Benchmark for GdCd3 (P63/mmc)

Lattice constant c: calculated: PBEsol 4.899 Å | experiment: 4.933 Å (powder X-ray diffraction)
Lattice constant a: calculated: PBEsol 6.559 Å | experiment: 6.623 Å (powder X-ray diffraction)